Calculated properties

tetragonal CdMoTeO6 (space group No. 113) was studied in rev-vdW-DF2, where its cell parameter a equals 5.299 Å and its unit cell dimension c equals 9.069 Å. Experimentally, it has a = 5.284, c = 9.059 Å (powder X-ray diffraction).

Within AM05, TlInP2Se6 (space group P-1) (remark: it relaxed far from the starting structure) is found to have a cell parameter a of 6.499 Å, a lattice parameter b of 8.420 Å, a unit cell dimension c of 12.132 Å, an α of 104.86 degrees, a β of 94.60 degrees and an interaxial angle gamma of 105.54 degrees.

rhombohedral Ni3TeO6 (space group No. 146) was studied in PBE+U, where its cell parameter a equals 5.198 Å and its unit cell dimension c equals 14.036 Å. In experiments on it, a = 5.103, c = 13.755 Å (diffraction).

Within vdW-DF-cx, monoclinic Li2In2SiS6 (space group No. 9) is found to have a cell parameter a of 12.065 Å, a lattice parameter b of 6.994 Å, a unit cell dimension c of 12.054 Å and a β of 110.23 degrees. In experiments on Li2In2SiS6 (Cc), a = 12.074, b = 7.022, c = 12.08 Å (single crystal, 296 K, single-crystal diffraction, on the paper's own axes).

Within revPBE, orthorhombic ErBiW2O9 (erbium bismuth tungsten oxide) (space group No. 62) is found to have a cell parameter a of 32.576 Å, a lattice parameter b of 5.731 Å and a unit cell dimension c of 4.008 Å. Experiment gives it a = 32.112, b = 5.64, c = 3.958 Å (293 K, diffraction, on the paper's own axes).

tetragonal Ho-Au compound HoAu2 (space group No. 139) was studied in optB86b-vdW, where its cell parameter a equals 3.689 Å and its unit cell dimension c equals 8.960 Å. In the lab, it shows a = 3.677, c = 8.94 Å (diffraction).

K2Cd(CN)4 (space group Fd-3m) was studied in r2SCAN+D4, where its cell parameter a equals 12.822 Å. Measurements on it find a = 12.87 Å (H1_1 (spinel type), diffraction).

Within PBE+D3, 1T-TiS2 is found to have a cell parameter a of 3.361 Å and a unit cell dimension c of 5.526 Å. Measurements on it find a = 3.41, c = 5.702 Å (298 K, powder X-ray diffraction).

CrB-type ZrPd was studied in HSE06, where its cell parameter a equals 3.324 Å, its lattice parameter b equals 10.440 Å and its unit cell dimension c equals 4.352 Å.

cubic Bi12TiO20 (bismuth titanium oxide) (space group No. 197) was studied in vdW-DF-cx, where its cell parameter a equals 10.134 Å. When it is measured, a = 10.177 Å (sillenite, single crystal).

Within HSE06, chalcopyrite AgGaS2 (space group I-42d) is found to have a cell parameter a of 5.763 Å and a unit cell dimension c of 10.443 Å. Measurements on it find a = 5.743, c = 10.26 Å (diffraction).

Within r²SCAN, tetragonal YB4 (yttrium boride) (space group No. 127) is found to have a cell parameter a of 7.103 Å and a unit cell dimension c of 4.018 Å. Experimentally, it has a = 7.111 Å (UB4 type, single crystal, 298 K).

orthorhombic Co2Si was studied in rev-vdW-DF2, where its cell parameter a equals 4.856 Å, its lattice parameter b equals 3.694 Å and its unit cell dimension c equals 7.015 Å. In the lab, it shows a = 4.918, b = 3.738, c = 7.109 Å (diffraction, on the paper's own axes).

tetragonal LaNiO2 (lanthanum nickel oxide) (space group No. 123) was studied in LDA, where its cell parameter a equals 3.843 Å and its unit cell dimension c equals 3.329 Å. When it is measured, a = 3.958, c = 3.363 Å (infinite-layer tetragonal, 300 K, powder XRD).

stibnite-type Bi2S3 was studied in r²SCAN, where its cell parameter a equals 11.654 Å, its lattice parameter b equals 4.001 Å and its unit cell dimension c equals 11.179 Å. In experiments on it, a = 11.322 Å (powder X-ray diffraction, on the paper's own axes).

Within optB88-vdW, Lu (space group P63/mmc) is found to have a cell parameter a of 3.473 Å and a unit cell dimension c of 5.389 Å. In experiments on it, a = 3.5, c = 5.5 Å (hcp).

Ni3(BO3)2 kotoite was studied in HSE06, where its cell parameter a equals 4.454 Å, its lattice parameter b equals 5.409 Å and its unit cell dimension c equals 8.312 Å. When Ni3(BO3)2 (Pnnm) is measured, a = 4.459, b = 5.396, c = 8.297 Å (diffraction, on the paper's own axes).

Within HSE06+D3, KI (space group Fm-3m) is found to have a cell parameter a of 6.908 Å. Measurements on KI (Fm-3m) find a = 7.05 Å (298 K).

Within r²SCAN, orthorhombic CaZrO3 is found to have a cell parameter a of 5.771 Å, a lattice parameter b of 8.013 Å and a unit cell dimension c of 5.579 Å. Experimentally, it has a = 5.761, b = 8.021, c = 5.594 Å (on the paper's own axes).

Within LDA, spinel ZnCr2S4 (space group No. 227) is found to have a cell parameter a of 9.730 Å. Measurements on it find a = 9.982 Å (cubic normal spinel, 17 K, synchrotron X-ray powder diffraction).

Within r2SCAN+rVV10, Ba6Ge25 (space group P4132) is found to have a cell parameter a of 14.555 Å. In experiments on it, a = 14.563 Å (298 K, XRD).

Within RPBE, Ca3Al2Si3O12 (space group Ia-3d) is found to have a cell parameter a of 12.077 Å. In experiments on it, a = 11.851 Å (grossular, synthetic).

Within rev-vdW-DF2, tetragonal EuIrGe3 (europium iridium germanide) (space group No. 107) is found to have a cell parameter a of 4.435 Å and a unit cell dimension c of 10.053 Å. As measured, it has a = 4.43, c = 10.041 Å (tetragonal BaNiSn3-type, powder XRD).

Within r²SCAN, orthorhombic BaTm2ZnO5 (barium thulium zinc oxide) (space group No. 62) is found to have a cell parameter a of 12.168 Å, a lattice parameter b of 5.640 Å and a unit cell dimension c of 6.968 Å. In the lab, it shows a = 12.255, b = 5.678, c = 7.019 Å (diffraction, on the paper's own axes).